We ran r2SCAN+SOC on Si₂CGe in P3m1, trigonal (biaxially strained by +2.4% in the (0001) plane, cell otherwise fixed) and found that its density of states within about 0.2 eV of the Fermi level is 0.151 states/eV per atom, its mean Fermi velocity is 3.960 10⁵ m/s, its energy relative to the unstrained cell is 13.20 meV/atom and its mean in-plane stress, positive in tension is 5.626 GPa.
When PdPtGe in P6₃mc, hexagonal is calculated with vdW-DF3-opt1, the density of states within about 0.2 eV of the Fermi level is 0.339 states/eV per atom.
When Zr₂PdAu₃Al₂ in P3m1, trigonal is calculated with HSE06 hybrid DFT, the density of states within about 0.2 eV of the Fermi level is 0.344 states/eV per atom.
When BaCu₄As₂ in Cmmm, orthorhombic (+1.2% isotropic strain within the (100) plane) is calculated with HSE06 hybrid DFT, the density of states within about 0.2 eV of the Fermi level is 0.270 states/eV per atom and the mean in-plane stress, positive in tension is 1.624 GPa.
We ran DFT (PBEsol) on Sc₂GeS in R-3m, rhombohedral and found that its density of states within about 0.2 eV of the Fermi level is 0.340 states/eV per atom and its mean Fermi velocity is 4.141 10⁵ m/s.
We ran HSE06 hybrid DFT on YInSc2Te2 in P4mm (+1.6% biaxial strain in the (001) plane, other dimensions held) and found that its density of states within about 0.2 eV of the Fermi level is 0.583 states/eV per atom.
When SrAuGaN in P4/nmm, tetragonal is calculated with v2-sregTM (remark: doubtful), the density of states within about 0.2 eV of the Fermi level is 0.268 states/eV per atom.
We ran r2SCAN meta-GGA on Ni2In-type MnCoGe (+1.5% [11-20] uniaxial strain) and found that its density of states within about 0.2 eV of the Fermi level is 0.389 states/eV per atom, its spin polarisation near the Fermi level is 0.23 %, its largest spin moment on one atom is 3.668 μB, its energy relative to the unstrained cell is 1.801 meV/atom and its uniaxial stress, positive in tension is 3.152 GPa. As measured, MnCoGe (hexagonal Ni2In-type, P63/mmc) has an ordered moment of 2.4 μB (for Mn, NMR).
When Sn2GeSi in Pmm2 (+1.5% biaxial strain in the (001) plane, other dimensions held) is calculated with DFT-LDA, the density of states within about 0.2 eV of the Fermi level is 0.045 states/eV per atom, the energy relative to the unstrained cell is 5.000 meV/atom and the mean in-plane stress, positive in tension is 1.939 GPa.
We ran vdW-DF-cx on TiCo₂Al₃ in P4/mmm, tetragonal and found that its density of states within about 0.2 eV of the Fermi level is 0.523 states/eV per atom.
We ran LAK on Mn₃Co in Pm-3m, cubic (lattice fixed to that of Mn₃Ir) and found that its density of states within about 0.2 eV of the Fermi level is 0.469 states/eV per atom, its mean Fermi velocity is 4.798 10⁵ m/s, its spin polarisation near the Fermi level is -40.91 % and its largest spin moment on one atom is 3.967 μB.
We ran DFT-LDA on barium disilicide in I4₁/amd, tetragonal and found that its density of states within about 0.2 eV of the Fermi level is 0.322 states/eV per atom.